Calculated properties

In3ScSr2O8 in R-3m was studied in r2SCAN+rVV10, where its enthalpy of formation equals -2.57 eV atom⁻¹.
NiPtCo3Fe5 in P4mm (-1.5% strain applied along the [110] axis) was studied in DFT (PBEsol), where its calculated E_gap equals 0.00 eV.
Au2Ag5 in I4/mmm was studied in MACE-MPA-0 (machine-learned potential), where its average volume per atom equals 18.0 A^3/atom.
Pd2FeTi in I4/mmm was studied in r2SCAN-L, where its enthalpy of formation equals -0.38 eV atom⁻¹.
Within MACE-MPA-0 (machine-learned potential), Mg2TiPN4 in Fmm2 is found to have an enthalpy of formation of -0.95 eV atom⁻¹.
Sm2ZnSi in P4/mmm was studied in SevenNet-0 (machine-learned potential), where its enthalpy of formation equals -0.49 eV atom⁻¹.
Within HSE06 hybrid DFT, La3SO3 in R-3 is found to have a calculated minimum direct band gap of 1.079 eV.
Within optB88-vdW, hafnium ditelluride in P-3m1 is found to have a calculated E_gap of 0.00 eV.
Within r2SCAN meta-GGA, MnScSi in P4/nmm is found to have a bulk elastic modulus of 116 GPa.
Within DFT (PBEsol), Ga2ZnV in I-4m2 (+2.4% strain applied along the [001] axis) is found to have an average volume per atom of 14.3 A^3/atom.
alpha-niobium dioxide in I41/a was studied in DFT (PBEsol), where its enthalpy of formation equals -2.62 eV atom⁻¹. As measured, NbO2 (I41/a) has a formation enthalpy of -799.3 kJ/mol (298 K).
Hf4Ag3PdCu4 in Fmm2 was studied in DFT (PBEsol), where its average volume per atom equals 16.1 A^3/atom.
Pd6CrY in P4/mmm was studied in DFT (PBEsol) (remark: not the ground state), where its C44 equals 87.03 GPa, its isotropic Poisson ratio (VRH) equals 0.329, its isotropic aggregate V_P equals 4.844 km s⁻¹, its speed of sound (shear waves, polycrystal) equals 2.446 km s⁻¹ and its θ_D from elastic constants equals 327.8 K.
Within HISS, PbCu2Hf2SiAs2 in P-4m2 is found to have a calculated E_gap of 0.00 eV.
Pt3ReY2Si4 in P-4m2 ((001)-plane biaxial strain: +3%) was studied in DFT (PBEsol), where its average volume per atom equals 17.4 A^3/atom.
ZnCo2Fe in Fm-3m was studied in WC (remark: doubtful: it includes the strain energy of another functional's geometry), where its enthalpy of formation equals -0.04 eV atom⁻¹.
Within r2SCAN meta-GGA, ZnHg5Se5Te in P3 ((0001)-plane biaxial strain: +2%) is found to have a total energy per atom referenced to zero strain of 5.871 meV atom⁻¹ and a mean biaxial stress (tension positive) of 1.615 GPa.
GaZnFe4N2 in P-6m2 was studied in HSE06 hybrid DFT (remark: doubtful: the cell isn't fully relaxed), where its enthalpy of formation equals 0.12 eV atom⁻¹.
Within r2SCAN+D3(BJ), PdTeI2 in P21/m (+1.5% shear strain between [100] and [010]) (remark: doubtful: this method may have relaxed the cell to another structure than the given one) is found to have a mean nearest-neighbor separation of 2.781 Å, a smallest first-neighbour distance of palladium of 2.608 Å and a distance from Pd to its farthest first-shell neighbor of 2.865 Å.
epsilon-molybdic oxide was studied in rev-vdW-DF2, where its average volume per atom equals 12.8 A^3/atom. As measured, MoO3 (Pnma) has a volume of 12.69 Å³/atom (diffraction).
Sb4S3 in R-3m (-1% biaxial strain in the (0001) plane) was studied in rev-vdW-DF2, where its average volume per atom equals 25.9 A^3/atom.
InAg4Ba2Si3 in P-4m2 was studied in HSE06 hybrid DFT, where its average volume per atom equals 23.2 A^3/atom.
SnCu5Si in P4/mmm (-2% strain applied along the [110] axis) was studied in DFT (PBEsol), where its average volume per atom equals 13.7 A^3/atom.
AlZr3O in Cmcm ((001)-plane biaxial strain: +0.5%) was studied in r2SCAN meta-GGA, where its a equals 3.407 Å, its lattice constant b equals 11.49 Å, its unit cell dimension c equals 8.868 Å, its density equals 6.061 g/cm^3, its mean nearest-neighbor separation equals 2.408 Å and its smallest first-neighbour distance of aluminum equals 2.832 Å.
Within PET-OMat-S (machine-learned potential), In2ZnGeAs4 in I-42m is found to have an average volume per atom of 26.6 A^3/atom.
Ni2MnAs in P4/mmm was studied in r2SCAN meta-GGA, where its a equals 3.681 Å, its unit cell dimension c equals 7.205 Å, its density equals 8.411 g/cm^3 and its mean nearest-neighbor separation equals 2.573 Å.
Within DFT-LDA, C3H6S in P21/c is found to have an effective mass of electrons of 4.72 m0.
CuGe2As3 in Cc (pressure: 0.5 GPa) was studied in r2SCAN meta-GGA, where its distance from Cu to its farthest first-shell neighbor equals 2.355 Å and its relative volume variation equals -0.677 %.
Within HSEsol, IrCuAl2 in Cmme (-2.4% uniaxial strain along [010], other dimensions held) is found to have a DOS near E_F (about ±0.2 eV) of 0.053 states/eV per atom, a total energy per atom referenced to zero strain of 9.301 meV atom⁻¹ and a uniaxial tensile stress (negative in compression) of -9.696 GPa.
Within v2-sregTM, Sn3S4Te2 in P3m1 is found to have a DOS near E_F (about ±0.2 eV) of 0.239 states/eV per atom.
Within SCAN, Cs2AgRhCl6 in Fm-3m is found to have an effective mass of electrons of 0.44 m0.
Within SevenNet-0 (machine-learned potential), magnesium gallium selenide in R3m (remark: without LO-TO splitting) is found to have a highest Γ-point phonon frequency of 301 cm⁻¹.